Within DFT-PBEsol, WO3 (P-421m) is found to have a mean atomic volume of 14.0 Å^3/atom. Measurements on WO3 (P21/c) find a volume of 13.22 Å³/atom (diffraction).